Compound	Symmetry	System	Functional	Remark	ω_max(Γ) [cm^-1]	measured
ZrTaSi2	Amm2	-	PET-OMAD-S (machine-learned potential)	without LO-TO splitting	377	-
2H-copper(I) aluminate	P63/mmc	-3.6% biaxial strain in the (0001) plane	r2SCAN meta-GGA	without LO-TO splitting	910	unstrained CuAlO2 (delafossite 3R, R-3m): highest zone-centre phonon 773 cm⁻¹ (powder, 300 K, Raman spectroscopy)